PET-OMat-S (machine-learned potential) predicts that tetragonal TeZn [P4_2/mnm] has a volume of 31.2 Å³ per atom. Measurements on TeZn (F-43m) find a volume of 28.22 Å³/atom (diffraction).

MACE-MPA-0 (machine-learned potential) predicts that tetragonal Lu2Pd3Si4Zn [P-4m2] has a volume of 16.9 Å³ per atom.